DFT (LDA) predicts that Ge at the Ga position (next to 3 As and 1 P) in Ga₂Al₂PAs₃ (space group R3m) (substitution level 1/8) has a lattice constant a of 3.951 Å, a unit-cell parameter c of 38.45 Å, a mean dopant–neighbour distance over the 4 closest atoms of 2.435 Å and a relative change in mean atomic volume of 0.613 %.

DFT-r2SCAN predicts that Si at the As position (next to 2 Ga and 2 In) in In₂GaAs₃ (space group Imm2) (substitution level 1/15) has a lattice constant a of 4.190 Å, a cell length b of 12.62 Å, a unit-cell parameter c of 5.987 Å, a mean dopant–neighbour distance over the 4 closest atoms of 2.497 Å and a relative change in mean atomic volume of -0.260 %.

DFT-PBEsol predicts that an atomically thin sheet of zirconium(IV) telluride has a lattice constant a of 3.916 Å, a mean NN distance of 2.881 Å, a geometric thickness (center to center of the outermost atoms) of 3.571 Å and an average distance between Te and its 3 nearest neighbours of 2.881 Å.

DFT-PBEsol predicts that Cd₅HgS₃Te₃ (space group P3m1) has a lattice constant a of 4.346 Å and a unit-cell parameter c of 21.42 Å.

DFT-PBE gives Sr5Al9 (space group R-3m) a lattice constant a of 5.870 Å, a unit-cell parameter c of 35.74 Å, a density of 3.181 g/cm³, a mean NN distance of 2.980 Å and an average distance between Sr and its 14 nearest neighbours of 3.544 Å. In experiments on Sr5Al9 (R-3m), a = 5.881, c = 35.71 Å (diffraction).

DFT-r2SCAN gives Cu at the Mg position (site 3 of 3) in MgZnO₂ (space group Pm) (substitution level 1/6) a lattice constant a of 4.437 Å, a cell length b of 3.270 Å, a unit-cell parameter c of 9.756 Å, a mean dopant–neighbour distance over the 4 closest atoms of 1.985 Å and a relative change in mean atomic volume of -0.250 %.

DFT-PBEsol predicts that InGaAl₂P₄ (space group P3m1) has a lattice constant a of 3.921 Å and a unit-cell parameter c of 12.94 Å.

DFT-PBEsol gives Cd₃In₂SnO₈ (space group P1) a lattice constant a of 3.481 Å, a cell length b of 6.283 Å and a unit-cell parameter c of 9.359 Å.

DFT-PBEsol predicts that ZrNi4As2 (space group P42/mnm) has a lattice constant a of 6.992 Å, a unit-cell parameter c of 3.719 Å, a density of 8.693 g/cm³, a mean NN distance of 2.396 Å and an average distance between Zr and its 18 nearest neighbours of 3.004 Å.

DFT-PBE gives InP (space group I-4m2) a lattice constant a of 4.234 Å, a unit-cell parameter c of 5.909 Å, a density of 4.572 g/cm³, a mean NN distance of 2.581 Å and an average distance between P and its 4 nearest neighbours of 2.581 Å. In the lab, InP (F-43m) shows a density of 4.79 g/cm³ (300 K).

DFT-PBE gives zirconium orthogermanate (space group I4₁/a) a lattice constant a of 4.913 Å, a unit-cell parameter c of 10.68 Å, a density of 5.873 g/cm³, a mean NN distance of 1.862 Å and a smallest interatomic separation of 1.805 Å. In the lab, it shows a = 4.866, c = 10.55 Å.

DFT-r2SCAN gives γ-cuprous chloride a lattice constant a of 5.358 Å. In the lab, it shows a = 5.416 Å (nantokite).

DFT-r2SCAN gives MgCr2O4 (space group Fd-3m) (remark: not the ground state) a lattice constant a of 8.358 Å. Experiment gives it a = 8.33 Å (spinel).

rev-vdW-DF2 gives Sc₂Ge₂S₅ (space group P3̄m1) a lattice constant a of 3.762 Å, a unit-cell parameter c of 15.18 Å, a density of 3.531 g/cm³, a mean NN distance of 2.598 Å and a mean layer spacing of 15.18 Å.

DFT-PBEsol gives Sb substituting for Te (site 1 of 3) in PtSeTe (space group Cm) (1 in 9) a lattice constant a of 12.05 Å, a cell length b of 3.904 Å, a unit-cell parameter c of 8.492 Å, a mean dopant–neighbour distance over the 3 closest atoms of 2.665 Å and a relative change in mean atomic volume of 0.021 %.

PBE+D3(BJ) gives CdBiO₂Cl (space group P2₁/m) a lattice constant a of 6.092 Å, a cell length b of 4.198 Å, a unit-cell parameter c of 7.604 Å, a density of 6.759 g/cm³, a mean NN distance of 2.260 Å and an angle between the a and c axes of the conventional cell of 100.8 degrees. Experiment gives CdBiO2Cl (P21/m) a = 7.588, b = 4.14, c = 6.059 Å (293 K, powder X-ray diffraction, on the paper's own axes).

DFT-r2SCAN gives Si at the As position in InAl₃AsPSb₂ (space group Pmm2) (substitution level 1/4) a lattice constant a of 4.236 Å, a cell length b of 8.382 Å, a unit-cell parameter c of 6.005 Å, a mean dopant–neighbour distance over the 4 closest atoms of 2.477 Å and a relative change in mean atomic volume of -0.016 %.

DFT-PBE gives LiPbN (space group P42/mmc) a lattice constant a of 3.855 Å, a unit-cell parameter c of 6.974 Å, a density of 7.311 g/cm³, a mean NN distance of 2.151 Å and an average distance between Pb and its 4 nearest neighbours of 2.599 Å.

DFT-r2SCAN gives SnS2 (space group Fd-3m) a lattice constant a of 10.43 Å, a density of 4.279 g/cm³, a mean NN distance of 2.577 Å and a smallest interatomic separation of 2.577 Å. Experimentally, SnS2 (berndtite, P-3m1) has a density of 4.5 g/cm³ (synthetic).

DFT-PBEsol gives Y2ScGaN4 (space group R3m) a lattice constant a of 3.288 Å, a unit-cell parameter c of 31.43 Å, a density of 5.901 g/cm³, a mean NN distance of 2.285 Å and a smallest interatomic separation of 2.209 Å.

DFT-r2SCAN gives Ga at the Ge position (site 2 of 2) in HfZrGe₂O₈ (space group I4̄) (doped with 25% gallium) a lattice constant a of 4.891 Å, a unit-cell parameter c of 10.51 Å, a mean dopant–neighbour distance over the 4 closest atoms of 1.859 Å and a relative change in mean atomic volume of 0.931 %.

DFT-PBEsol gives BaSrCl₄ (space group P4/mmm) a lattice constant a of 4.995 Å and a unit-cell parameter c of 7.111 Å.

DFT-PBE gives Pb at the Al position (next to 1 Co) in CoAg₃Al₆ (space group P3m1) (substitution level 1/18) a lattice constant a of 4.336 Å, a unit-cell parameter c of 10.66 Å, a mean distance between the dopant and the closest atom of 2.611 Å and a relative change in mean atomic volume of 3.251 %.

DFT-PBEsol gives CeNi2Ge2 (space group I4/mmm) a lattice constant a of 4.082 Å and a unit-cell parameter c of 9.649 Å. Experimentally, CeNi2Ge2 (I4/mmm) has a = 4.15, c = 9.854 Å (ThCr2Si2 type).